Computed values

When Pb$_{2}$BiTaO$_{6}$ in Pmm2 is calculated with HSE06 hybrid DFT, the calculated minimum direct energy gap is 2.584 eV.
We ran r2SCAN meta-GGA on ScIn$_{2}$GaN$_{4}$ in P3m1 (remark: without LO-TO splitting) and found that its highest Γ-point phonon frequency is 670 cm⁻¹.
When Ba2TiSnO6 in Fm-3m (at 3 GPa) is calculated with PET-OMAD-S+D3(BJ) (machine-learned potential), the V/N is 12.8 Å3/atom.
When PbCdSeTe in R3m is calculated with DFT-LDA, the ΔE$_{f}$ is -0.41 eV/atom.
We ran HSE06@PBE on Ga$_{6}$AlInP$_{8}$ in Pm ([010] axis strained by +1.6%, remaining dimensions unchanged) and found that its calculated minimum direct energy gap is 1.996 eV.
When Li$_{2}$SbNbO$_{6}$ in R$\bar{3}$ is calculated with PET-OMAD-S (machine-learned potential), the polycrystalline shear modulus in the Voigt-Reuss-Hill approximation is 85.58 GPa, the Hill-averaged Young's modulus is 213.4 GPa, the elastic tensor component C$_{11}$ is 252.2 GPa, the elastic tensor component C$_{12}$ is 50.50 GPa, the elastic tensor component C$_{13}$ is 104.1 GPa and the elastic tensor component C$_{33}$ is 247.8 GPa.
We ran MACE-MPA-0 (machine-learned potential) on a freestanding sheet of magnesium diiodide (MgI$_{2}$) and found that its wavenumber of the lowest-lying optical phonon at the Brillouin zone centre (negative if imaginary) is 59.53 cm⁻¹.
When beta-tungsten diphosphide is calculated with DFT (PBE), the V/N is 14.9 Å3/atom. Measurements on it find a volume of 14.64 Å³/atom (diffraction).
When cubic K2AgGaF6 in Fm-3m, #225 is calculated with DFT (PBEsol), the polycrystalline P-wave velocity is 4.285 km/s, the polycrystalline shear wave velocity is 1.783 km/s and the Debye temperature from elastic constants is 241.3 K.
When zinc-blende indium mononitride is calculated with PBEsol+D3(BJ), the polycrystalline shear modulus in the Voigt-Reuss-Hill approximation is 51.46 GPa, the Hill-averaged Young's modulus is 138.0 GPa, the elastic tensor component C$_{11}$ is 180.1 GPa, the elastic tensor component C$_{12}$ is 127.4 GPa, the elastic tensor component C$_{44}$ is 80.37 GPa and the Voigt-Reuss-Hill Poisson ratio ν$_{VRH}$ is 0.341.
We ran PET-OMAD-S+D3(BJ) (machine-learned potential) on In$_{4}$PSb$_{3}$ in Cm ((010) biaxial strain, ε = +0.8%) and found that its V/N is 31.2 Å3/atom.
We ran DFT (PBEsol) on NiAs-type PtSb in P6$_{3}$/mmc and found that its electronic DOS in a window of about ±0.2 eV centered on the Fermi energy is 0.457 states/eV per atom, its mean magnitude of the group velocity on the Fermi surface is 7.564 10⁵ m/s and its melting temperature is 1233 K. Experiment gives PtSb (P63/mmc) a melting point of 1319 K (incongruent).
We ran DFT (PBEsol) on NaAsTe$_{2}$ in P4/mbm (under an applied pressure of 4.5 GPa) and found that its (V − V$_{0}$)/V$_{0}$ is -13.06 %.
When MnNi$_{4}$ in I4/mmm is calculated with DFT (PBE), the V/N is 11.4 Å3/atom.
We ran EAM (force field) on CoNi$_{2}$Cu in P2/m and found that its polycrystalline shear modulus in the Voigt-Reuss-Hill approximation is 75.69 GPa, its Hill-averaged Young's modulus is 197.5 GPa, its Voigt-Reuss-Hill Poisson ratio ν$_{VRH}$ is 0.304, its polycrystalline P-wave velocity is 5.496 km/s, its polycrystalline shear wave velocity is 2.913 km/s and its Debye temperature from elastic constants is 433.7 K.
When Co$_{3}$LaB in Pm$\bar{3}$m is calculated with DFT (PBEsol), the magnetization M is 0.09 μ_B/atom.
We ran PBE+D3 on LuAuH$_{2}$F$_{2}$ in R3m and found that its V/N is 14.1 Å3/atom.
We ran DFT (PBE) on Sr$_{2}$SbCl in P3m1 (same cell size and shape as Ca$_{2}$SbCl) and found that its calculated minimum direct energy gap is 1.279 eV.
When niobium monophosphide (NbP) in I4$_{1}$md is calculated with DFT-LDA (remark: without LO-TO splitting), the highest Γ-point phonon frequency is 395 cm⁻¹. In the lab, it shows a highest zone-centre phonon of 389.2 cm⁻¹ (non-centrosymmetric body-centred tetragonal (NbAs type), single crystal, 300 K, polarized micro-Raman).
When MgGaSe$_{2}$I in P2/m is calculated with GW (G0W0@PBE), the calculated bandgap energy is 1.29 eV.
When Ge2SeTe in Cm (Cm order with 50% unlike pairs) is calculated with DFT (PBEsol), the energy difference ΔE with respect to the Cm arrangement having 39% dissimilar-atom pairs is -7.261 meV/atom.
When hafnium zirconate (HfZrO$_{4}$) in Pmmn is calculated with DFT (PBE), the ΔE$_{f}$ is -3.40 eV/atom.
When Cu$_{2}$CdSnO$_{4}$ in P312 ((10$\bar{1}$0) biaxial strain, ε = +2%) is calculated with DFT (PBEsol), the calculated bandgap energy is 0.00 eV.
We ran DFT-LDA on manganese(II) molybdate (MnMoO$_{4}$) in Cmmm and found that its V/N is 9.7 Å3/atom. In experiments on MnMoO4 (C2/m), the volume is 14.23 Å³/atom (diffraction).
When SnSi$_{2}$CGe$_{2}$ in P3m1 is calculated with DFT (PBE) (remark: doubtful: the cell's symmetry or starting geometry may have kept it from a lower structure), the ΔE$_{f}$ is 0.50 eV/atom.
When SrBa$_{2}$F$_{6}$ in P$\bar{3}$m1 is calculated with revPBE+D3(BJ), the average electron effective mass is 0.51 m_0.
We ran MS2 on a freestanding sheet of boron nitride (BN) (biaxial in-plane strain ε = +2.25%) and found that its ionization potential (IP) is 5.98 eV.
When ZrTi in Pm$\bar{3}$m (under an applied pressure of 5 GPa) is calculated with DFT (PBEsol), the electronic DOS in a window of about ±0.2 eV centered on the Fermi energy is 1.994 states/eV per atom and the mean magnitude of the group velocity on the Fermi surface is 3.261 10⁵ m/s.
We ran DFT (PBE) on Nb2CN in P3m1 (-1% uniaxial strain along [1-100]) and found that its electronic DOS in a window of about ±0.2 eV centered on the Fermi energy is 0.685 states/eV per atom, its E$_{strained}$ − E$_{unstrained}$ is 0.116 meV/atom and its uniaxial stress (tension positive) is -0.603 GPa.
When body-centered tetragonal elemental tin in I4/mmm is calculated with DFT (PBEsol), the electronic DOS in a window of about ±0.2 eV centered on the Fermi energy is 0.511 states/eV per atom, the mean magnitude of the group velocity on the Fermi surface is 15.87 10⁵ m/s, the elastic tensor component C$_{11}$ is 61.72 GPa, the elastic tensor component C$_{12}$ is 48.42 GPa, the elastic tensor component C$_{13}$ is 50.65 GPa and the elastic tensor component C$_{33}$ is 46.30 GPa.
We ran PET-OMat-S (machine-learned potential) on tetragonal lead(II) titanate (-0.8% [001] uniaxial strain) and found that its V/N is 14.0 Å3/atom. In the lab, unstrained PbTiO3 (P4mm) shows a volume of 12.63 Å³/atom (diffraction).
When TiMoN$_{2}$ in P6$_{3}$/mmc (under an applied pressure of 12 GPa) is calculated with DFT (PBEsol), the calculated bandgap energy is 0.00 eV.